Calculated properties

According to GGA-PBEsol, Li2MnF5 [C2/c] (remark: not the ground state) has a unit cell dimension a of 9.982 angstrom, a b lattice parameter of 4.959 angstrom, a unit cell dimension c of 7.399 angstrom, a volumetric mass density of 3.217 g/cc, a ⟨d_NN⟩ of 1.875 angstrom and a conventional-cell β of 112.6 °. In experiments on it, a = 10.016, b = 4.948, c = 7.408 Å (on the paper's own axes). At the GGA-PBE level, Sr2ZnWO6 [Fm-3m] (at 4 GPa) shows a unit cell dimension a of 7.969 angstrom, a volumetric mass density of 6.832 g/cc, a ⟨d_NN⟩ of 2.115 angstrom, a shortest O–X distance (X in the first shell) of 1.922 angstrom, a distance from O to its farthest first-shell neighbor of 2.062 angstrom and a (V − V_0)/V_0 of -2.715 %. When Sr2ZnWO6 (Fm-3m) at ambient pressure is measured, a = 7.956 Å (diffraction).